hybrid DFT (HSE06) run on β-GaN (110) surface, 4.8 Å thin film finished: conduction band minimum below the vacuum level = 4.0 eV; vs expt.: GaN (P63mc): electron affinity 4.1 eV
DFT (LDA) run on SnSSe in Cm, nanosheet, thickness 1 layer (remark: doubtful) finished: conduction band minimum below the vacuum level = 5.5 eV
PBE+D3(BJ) run on Be3ZnSi4C4S4, nanosheet (remark: doubtful) finished: conduction band minimum below the vacuum level = 4.1 eV
DFT (PBEsol) run on rock-salt PbTe (110) surface in Fm-3m, 18.2 Å thin film finished: conduction band minimum below the vacuum level = 4.1 eV; vs expt.: PbTe (Fm-3m): electron affinity 4.6 eV (photoemission)
DFT (PBEsol) run on Pb3HgSeTe3 (010) surface in Amm2, 12.1 Å thin film finished: conduction band minimum below the vacuum level = 3.9 eV
DFT (PBEsol) run on Ga3PAsSb (010) surface in Imm2, 4.1 Å thin film finished: conduction band minimum below the vacuum level = 3.9 eV
DFT (r2SCAN) run on vacancy-ordered double perovskite Cs2PtBr6 (110) surface in Fm-3m, 11.7 Å thin film finished: conduction band minimum below the vacuum level = 5.0 eV
r2SCAN+D3(BJ) run on 1T-PtSe2 in P-3m1, nanosheet, 3 monolayers finished: conduction band minimum below the vacuum level = 4.7 eV
DFT (PBE) run on TiWO5 (100) surface in Pmn21, 9.5 Å thin film finished: conduction band minimum below the vacuum level = 5.3 eV
DFT (r2SCAN) run on chalcostibite CuSbS2 (100) surface, 15.0 Å thin film finished: conduction band minimum below the vacuum level = 4.8 eV; vs expt.: CuSbS2 (Pnma): electron affinity 3.43 eV (XPS)
DFT (PBEsol) run on ordered Cd0.5Zn0.5O (11-20) surface in P3m1, 5.2 Å thin film finished: conduction band minimum below the vacuum level = 4.8 eV
DFT (PBE) run on In3Ga2AsSb4 in R3m, (11-20) surface, 9.0 Å film finished: conduction band minimum below the vacuum level = 3.9 eV
HSE06@PBE run on LiAgTe (110) surface in F-43m, 4.6 Å thin film finished: conduction band minimum below the vacuum level = 2.6 eV
WC run on orthorhombic SrCuO2 (001) surface, 4.0 Å thin film finished: conduction band minimum below the vacuum level = 3.7 eV
DFT (LDA) run on CdZnSeTe (11-20) surface in R3m, 12.7 Å thin film finished: conduction band minimum below the vacuum level = 4.3 eV
SCAN run on rock-salt SnTe (001) surface, 6.3 Å thin film finished: conduction band minimum below the vacuum level = 3.4 eV; vs expt.: SnTe (Fm-3m): electron affinity 4.2 eV (8e+20 carriers per cm³, from Al-Al2O3-SnTe junction, tunnelling)